DFT results

According to N12, In4P3Sb in I-42m has a c13 of 47.27 GPa, a c33 of 88.39 GPa, a c44 of 41.45 GPa, a ν (Hill average) of 0.280, a Vickers hardness H_V from an empirical formula of 4.743 GPa and a longitudinal acoustic velocity (polycrystalline average) of 4.466 km/s.
According to vdW-DF, alpha-silver aluminum oxide (at 3 GPa) has a V/N of 11.6 Å3/atom. As measured, AgAlO2 (P63/mmc) at ambient pressure has a volume of 11.09 Å³/atom (diffraction).
At the r²SCAN+SOC level, Cd4S2SeTe in Amm2 shows an enthalpy of formation of -0.71 eV atom⁻¹.
According to rev-vdW-DF2, the mercury tin lead sulfide Hg2SnPbS2 in Pm has a V/N of 28.9 Å3/atom.
According to HISS, the Co-Cu compound CoCu8 in I4/mmm (on the lattice of CoNi8) has a calculated band gap of 0.00 eV.
At the BEEF-vdW level, MgPbCdSnTe4 in P2/m shows a bulk modulus B_0 of 40 GPa.
According to r2SCAN, In4NPAs2 in Amm2 has a ρ of 5.618 g/cm^3, a nearest-neighbor distance averaged over all atoms of 2.396 Å, a unit cell dimension a of 4.078 Å, a b-axis length of 8.190 Å, a c of 11.58 Å and an avg. NN distance (In) of 2.331 Å.
At the PBEsol level, the La-Au-Ag-Al compound LaAu2AgAl2 in P-3m1 (on the lattice of SrAu2AgAl2) shows a ρ(300 K) of 24.4 μΩ cm.
According to r2SCAN, the hafnium molybdenum niobium nitride HfMo2NbN4 in Pmm2 has a ρ of 10.23 g/cm^3, a nearest-neighbor distance averaged over all atoms of 2.181 Å, a unit cell dimension a of 2.964 Å, a b-axis length of 5.565 Å, a c of 5.110 Å and a Mo-site bond length averaged over the 6 nearest neighbours of 2.203 Å.
According to OFR2, Ca2SSe in R-3m (+1.5% biaxial strain in the (0001) plane) has a strain energy E_s of 3.487 meV atom⁻¹ and a direction-averaged in-plane stress σ_ip (positive for tension) of 1.602 GPa.
According to AFQMC, Al4SnSiTe2 in I-4 has a cohesive energy per atom of 3.595 eV atom⁻¹.
At the MS0 level, Ti4IrAu in P4/mmm (remark: doubtful: the average over energy may be far from the value at the Fermi level itself, and can even change the other way) shows a density of states within about 0.2 eV of the Fermi energy of 0.444 states/eV per atom.
According to BEEF-vdW, SrCo2In2 in I4/mmm has a bulk modulus B_0 of 67 GPa.
According to LDA, L12 Ag3In (+5.4% shear strain between [110] and [001]) has a calculated band gap of 0.00 eV.
At the PBEsol level, Mn5W in C2/m shows a unit cell dimension a of 8.711 Å, a c of 5.508 Å, a ρ of 11.00 g/cm^3, a nearest-neighbor distance averaged over all atoms of 2.423 Å and a conventional unit cell angle β of 107.9 °.
At the rVV10 level, Zr2HfS2Se4 in P3m1 (on the lattice of Zr2PtS2Se4) shows a frequency of the lowest Γ-point optical mode (negative values denote imaginary frequencies) of 27.41 cm-1.
At the PBEsol level, the Sc-Ir-Ga compound Sc3IrGa5 in P-62m (remark: without LO-TO splitting) shows a top zone-centre optical mode of 248 cm-1.
According to r²SCAN+D3(BJ), Bi4P2Se3 in P-3m1 (remark: without LO-TO splitting) has a top zone-centre optical mode of 265 cm-1.
At the HSE06 level, AuBiO2 in C2/m shows a V/N of 18.5 Å3/atom.
At the LDA level, HfZr3Se6Te2 in P3m1 (+0.75% biaxial strain in the (0001) plane) shows a density of states within about 0.4 eV of the Fermi energy of 0.242 states/eV per atom.
At the LDA level, the Ru-Ga compound Ru3Ga in I4/mmm shows a V/N of 13.2 Å3/atom.
According to PBEsol, RhGaS in Pmn21 (+2% uniaxial strain along [010]) has a strain energy E_s of 3.458 meV atom⁻¹ and a tension-positive uniaxial stress of 3.542 GPa.
According to LAK, the Ti-Ru-Ni-Al compound Ti2RuNiAl2 in P-6m2 (remark: doubtful: it includes the strain energy of another functional's geometry) has an enthalpy of formation of -0.51 eV atom⁻¹.
At the r2SCAN level, the Ta-Mo-Ru-Au compound Ta3MoRu4Au4 in Imm2 shows a ρ of 15.65 g/cm^3, a nearest-neighbor distance averaged over all atoms of 2.673 Å, a unit cell dimension a of 4.673 Å, a b-axis length of 9.352 Å, a c of 8.888 Å and an average bond length from Ta to its 14 closest atoms of 2.941 Å.
At the PET-OMAD-S (machine-learned potential) level, the V-Pt-Zn compound V2Pt3Zn in P4/mmm shows a V/N of 13.8 Å3/atom.
At the r2SCAN level, MgRhCuGa in Pmmm shows a ρ of 7.779 g/cm^3, a nearest-neighbor distance averaged over all atoms of 2.617 Å, a unit cell dimension a of 3.213 Å, a b-axis length of 4.131 Å, a c of 4.189 Å and a Ga-site bond length averaged over the 12 nearest neighbours of 2.733 Å.
At the HSE06 level, the Sc-Pt-Sn compound ScPt2Sn in I4/mmm (remark: doubtful: it includes the strain energy of another functional's geometry) shows an enthalpy of formation of -1.06 eV atom⁻¹.
At the PET-MAD-S 1.6 (machine-learned potential) level, FrCs2TaO4 in I-42m shows a V/N of 26.2 Å3/atom.
At the vdW-DF3-opt2 level, Ta6Te3S in Amm2 shows a density of states within about 0.4 eV of the Fermi energy of 0.558 states/eV per atom and a mixing enthalpy with respect to I4/mmm Ta3Te2 and I4/mmm Ta3S2 of 7.884 meV atom⁻¹.
According to LAK, the W-Au-Sn compound WAu6Sn in P4/mmm has a calculated band gap of 0.00 eV.
According to optB88-vdW, the zinc lead oxide Zn2PbO4 in Cmmm has a calculated band gap of 0.00 eV.
At the r2SCAN level, NbW4Mo in P3m1 shows a unit cell dimension a of 4.506 Å, a c of 5.511 Å, a ρ of 15.84 g/cm^3 and a nearest-neighbor distance averaged over all atoms of 2.745 Å.